When rhombohedral vanadium disulfide (R3m) (uniaxial strain ε = -1.2% along [1-100]) is calculated with PBEsol+DMFT, the largest long-lived d-shell local moment in the paramagnetic state is 0.447 μ_B, the maximum short-time (τ = 0) d-shell moment is 1.803 μ_B and the quasiparticle mass renormalisation is 1.459.
We ran PET-OMAD-S (machine-learned potential) on rhombohedral potassium germyl (R3m) and found that its volume per atom is 17 Å^3/atom.
We ran PBEsol on cubic Mg2LuAg (F-43m) and found that its volume per atom is 21 Å^3/atom.
When tetragonal CdSnS2 (P4/mmm) is calculated with optB88-vdW, the volume per atom is 23 Å^3/atom.
When tetragonal TaTiZnGa (I-4m2) is calculated with rev-vdW-DF2, the N(E) within ~0.2 eV of EF is 0.579 states/eV per atom and the ⟨vF⟩ is 4.199 10⁵ m/s.
We ran BEEF-vdW on B19 AuCd (remark: doubtful: it relaxed to a cell whose proportions differ from the given one's by over 8%) and found that its volume per atom is 20 Å^3/atom. Measurements on AuCd (Pmma) find a volume of 18.27 Å³/atom (diffraction).
When tetragonal Sc2MnAuC (P4/mmm) (at p = 6 GPa) is calculated with MACE-MPA-0 (machine-learned potential) (remark: not the ground state), the lowest zone-centre optic mode frequency (negative when imaginary) is 66.98 cm⁻¹.
We ran r²SCAN+D3(BJ)-ATM on trigonal ZrSn2S3Se3 (P3m1) (uniaxial strain ε = +0.75% along [11-20]) and found that its volume per atom is 25 Å^3/atom.
We ran EAM (force field) on tetragonal TiCu4 (I4/m) and found that its lowest zone-centre optic mode frequency (negative when imaginary) is 137.5 cm⁻¹.
We ran PBEsol on tetragonal TiPd7 (I4/mmm) (-1.2% isotropic strain within the (100) plane) and found that its volume per atom is 14 Å^3/atom.
When hexagonal TiMo2GaC2 (P6_3/mmc) is calculated with HSE06, the calculated VBM–CBM gap is 0.0 eV.
We ran HSE06 on cubic Ba3GeO5 (P-43m) and found that its lowest zone-centre optic mode frequency (negative when imaginary) is 59.96 cm⁻¹.
When orthorhombic GePtS2Se2 (Imm2) is calculated with HSE06, the electron effective mass m* is 0.37 m₀.
When In2Ga3N3Sb2 (R3m) is calculated with r²SCAN+SOC, the E_f is -0.1 eV per atom.
We ran r2SCAN on rhombohedral Na2YInI6 (R3) and found that its static dielectric constant ε0 is 10.
When monoclinic MgCu2SiS3Se (Cm) is calculated with HISS+SOC, the lowest zone-centre optic mode frequency (negative when imaginary) is 80.95 cm⁻¹.
We ran HSE06 on orthorhombic Co3Al2Ge2 (Immm) (+1% isotropic strain within the (100) plane) and found that its volume per atom is 13 Å^3/atom.
We ran PBEsol on monoclinic Sr3NF3 (P2_1/m) (in the unit cell of Ba3NF3) and found that its lowest zone-centre optic mode frequency (negative when imaginary) is -51.18 cm⁻¹.
When rhombohedral LaPt2Al (R-3m) is calculated with PET-OMat-S (machine-learned potential), the lowest zone-centre optic mode frequency (negative when imaginary) is 85.06 cm⁻¹.
We ran BLYP on orthorhombic Ni5Tl (Cmmm) and found that its net spin moment is 0.3 Bohr magnetons per atom.
We ran HSE06 on monoclinic ordered In0.2Al0.8As0.4Sb0.6 (Cm) (uniaxial strain ε = +1% along [010]) and found that its lowest zone-centre optic mode frequency (negative when imaginary) is 47.34 cm⁻¹.
We ran r2SCAN on cubic carbon (Fd-3m) (uniaxial strain ε = +1.2% along [111]) and found that its lowest zone-centre optic mode frequency (negative when imaginary) is 1287 cm⁻¹, its mean high-frequency relative permittivity is 5.802, its n∞ (orientational average) is 2.409 and its birefringence (ne − no) is 0.034. As measured, unstrained C (diamond, Fd-3m) has an electronic permittivity of 5.7 (from n squared) and a refractive index of 2.42 (average index). As measured, unstrained C (graphite, P63/mmc) has a size of the birefringence of 0.5 (single crystal).
We ran PET-MAD-S 1.6 (machine-learned potential) on orthorhombic Zr2VC3 (Immm) (remark: without LO-TO splitting) and found that its ω_max(Γ) is 654 cm⁻¹.
We ran HSE06+D3(BJ) on trigonal boron monoselenide (P-3m1) (in the unit cell of BS) and found that its calculated VBM–CBM gap is 2.7 eV.